Simulation summary

Q: What does BEEF-vdW give for CdI2-type vanadium(II) chloride (No. 164) (remark: in its own antiferromagnetic order)?
A: The magnetization M is 0.00 μ_B/atom.

Task: estimate the RPBE result for orthorhombic neodymium orthoferrite (remark: in its own antiferromagnetic order; 4f moments left out).
Answer: magnetization M 0.00 μ_B/atom

Task: estimate the B3LYP result for Nd₃Te₄ (No. 220) (remark: 4f moments left out).
Answer: magnetization M 0.00 μ_B/atom

Task: estimate the DFT (PBEsol) result for alpha-chromium.
Answer: magnetization M 0.00 μ_B/atom

Task: estimate the HSE06+D3 result for L21 Ni₂NbAl.
Answer: magnetization M 0.00 μ_B/atom

As measured, Co (P63/mmc) has a saturation moment per atom of 1.715 μB (extrapolated to 0 K).
Task: estimate the DFT (PBE) result for hcp cobalt.
Answer: magnetization M 1.62 μ_B/atom

Q: What does BEEF-vdW give for blythite (Mn₅Si₃O₁₂)?
A: The magnetization M is 0.15 μ_B/atom.

Q: What does DFT-LDA give for β-Ti₃Au (No. 223)?
A: The magnetization M is 0.00 μ_B/atom.

Task: estimate the r2SCAN0 result for CuFeS2 (I-42d) (remark: in its own antiferromagnetic order).
Answer: magnetization M 0.00 μ_B/atom

Q: What does PBE+D3 give for pseudo-hollandite TlCr₅Se₈ (remark: D3 may have made this false; in its own antiferromagnetic order)?
A: The magnetization M is 0.00 μ_B/atom.

Task: estimate the MS2 result for 1T-VSe2 (P-3m1).
Answer: magnetization M 0.38 μ_B/atom

Experimentally, FeBr2 (P-3m1) has a saturation moment per atom of 1.416 μB (in a saturating field, 4.2 K, magnetization above the metamagnetic transition at 3.15 T).
Q: What does vdW-DF3-opt2 give for iron(II) bromide (No. 164) (remark: in its own antiferromagnetic order)?
A: The magnetization M is 0.00 μ_B/atom.